Simulation summary

GGA-PBEsol run on Cd4Zn2S3Te3 (space group No. 156) finished: bulk modulus = 53 GPa
r²SCAN run on Ca2AlNbO6 (space group Fm-3m) finished: bulk modulus = 192 GPa
GGA-PBEsol run on fcc cobalt metal finished: bulk modulus = 243 GPa [measured: bulk modulus = 182 GPa (300 K)]
r²SCAN run on Mg2Co2Ge (space group No. 127) (remark: doubtful) finished: bulk modulus = 108 GPa
MACE-MPA-0 (machine-learned potential) run on Lu2CN2O2 (space group No. 194) (remark: doubtful: the cell is unstable against strain in DFT) finished: bulk modulus = 148 GPa
r²SCAN run on MnZnF4 (space group No. 30) (remark: not the ground state) finished: bulk modulus = 96 GPa
HSE run on YPt3Ge (space group No. 99) finished: bulk modulus = 135 GPa
r²SCAN+D3(BJ) run on ordered TiS0.2Se1.8 (space group No. 156) finished: bulk modulus = 37 GPa